Simulation summary

With r2SCAN+rVV10, we obtain for Ti2Mo3Si3 (I4/m) a calculated band gap of 0.0 eV.

With optB86b-vdW, we obtain for hexagonal barium palladium phosphide BaPdP (P$\bar{6}$m2, no. 187) a calculated band gap of 0.0 eV.

Calculations on berlinite (AlPO$_{4}$) with HSE06 yield a calculated band gap of 7.7 eV. Experimentally, AlPO4 (phase not stated) has an optical gap of 8.1 eV.

Calculations on SrLaNi4P4 (P4/nmm) with r2SCAN yield a calculated band gap of 0.0 eV.

Calculations on KH (Fm-3m) (start: r²SCAN) with GW (G0W0@r2SCAN) yield a calculated band gap of 6.3 eV.

With HSE06, we obtain for trigonal thallium platinum selenide TlPt$_{2}$Se$_{3}$ (P$\bar{3}$m1, no. 164) a calculated band gap of 0.5 eV.

With HSE06, we obtain for trigonal terbium cadmium bismuth telluride TbCdBiTe (P3m1, no. 156) (remark: 4f levels left out) a calculated band gap of 0.9 eV.

Calculations on BiSI (Pmmn) with DD-RSH-CAM with spin-orbit coupling yield a calculated band gap of 1.5 eV. When BiSI (Pnma) is measured, the band gap is 1.63 eV (band-edge photoluminescence peak at room temperature).